DFT results

## SrCoMgGa2 [P4/mmm]
TM results
theoretical energy gap: 0.00 eV

## Co2Pd3Fe [Pmm2]
EAM (force field) results
G_VRH: 55.94 GPa
Young's modulus E in the Hill approximation: 152.6 GPa
ν (Hill average): 0.364
longitudinal sound speed in the polycrystalline material: 5.036 km s⁻¹
transverse sound velocity vt of the polycrystalline aggregate: 2.327 km s⁻¹
Debye temperature derived from elastic moduli: 330.2 K

## PbHg2Te3 [P-3m1]
PBEsol+D3(BJ) results
V/N: 27.8 Å³ per atom

## YGa [Cmcm]
optB88-vdW results
V/N: 23.9 Å³ per atom
experiment: volume = 23.79 Å³/atom (diffraction)

## TiMnIr6 [P-6m2]
SevenNet-0 (machine-learned potential) results
formation energy: -0.43 eV per atom

## MnGa2S2Se2 [P1]
LC-ωPBE results
V/N: 23.0 Å³ per atom

## Rh3PtCu4 [P2/m]
BLYP results
DOS within ~0.2 eV of EF: 0.872 states/eV per atom

## TaV3Pd4 [P-1]
PET-OMAD-S (machine-learned potential) results
G_VRH: 51.94 GPa
Young's modulus E in the Hill approximation: 143.6 GPa
max. Γ phonon freq. (computed cell): 281.3 cm-1
ν (Hill average): 0.383
longitudinal sound speed in the polycrystalline material: 5.003 km s⁻¹
transverse sound velocity vt of the polycrystalline aggregate: 2.182 km s⁻¹

## Pt4Au3Sn [I4/mmm], lattice fixed to that of Pt4Cu3Sn
LDA results
theoretical energy gap: 0.00 eV

## TiNi5 [Cmmm]
GGA-PBEsol results
bulk modulus: 220 GPa

## HgMnSSe [Cm]
N12 results
DOS within ~0.2 eV of EF: 0.044 states/eV per atom
spin polarisation near the Fermi level: 52.90 %
maximum local spin moment: 4.273 Bohr magnetons

## CuS [R3m]
GGA-PBEsol results
theoretical energy gap: 0.00 eV

## Pb2Cd2HgSe5 [Cm]
r²SCAN results
harmonic mean of the directional hole effective masses: 0.412 m_0

## HfZr2S5Te [P1], -2% (001) biaxial strain
HSE06+D3 results
remark: doubtful
electron effective mass: 0.51 m_0

## cubic perovskite SrTaO3, +3% (110) biaxial strain
v2-sregTM results
DOS within ~0.2 eV of EF: 0.244 states/eV per atom

## SiSe2 [Ibam]
PBEsol+D3(BJ) results
theoretical energy gap: 1.90 eV
experiment: SiSe2 (phase not stated): band gap = 2.4 eV

## Nb2MoAl12 [Cm], uniaxial strain ε = -1% along [010]
r²SCAN results
first-shell Mo bond distance (max.): 2.844 angstrom
average lateral strain: 0.232 %

## La2Ni2O5 [C2/c], at 2 GPa
r²SCAN results
magnetization M: 0.22 μB per atom

## SrNiMnGe2 [I-4m2], -1% (110) biaxial strain
GGA-PBEsol results
out-of-plane strain normal to (110): 0.938 %

## Ca4Ni4Si3Ge [R3], +4.5% biaxial strain in the (0001) plane, other dimensions held
LDA results
DOS within ~0.4 eV of EF: 0.434 states/eV per atom

## CaMnO2 [P4/mmm], UUDD spin arrangement
HSE results
theoretical energy gap: 0.00 eV

## Ag8Al [I4/mmm]
r²SCAN results
bulk modulus: 106 GPa

## Cr3AlN2 [P6_3/mmc], lattice fixed to that of Ti3AlN2
GGA-PBEsol results
DOS within ~0.4 eV of EF: 0.889 states/eV per atom
spin polarisation near the Fermi level: 33.88 %
G_VRH: 52.36 GPa
Young's modulus E in the Hill approximation: 119.8 GPa
C11: 118.0 GPa
C12: -7.38 GPa

## Ag3Pd3InSb [Imm2], +1.2% (010) biaxial strain
HSE results
theoretical energy gap: 0.00 eV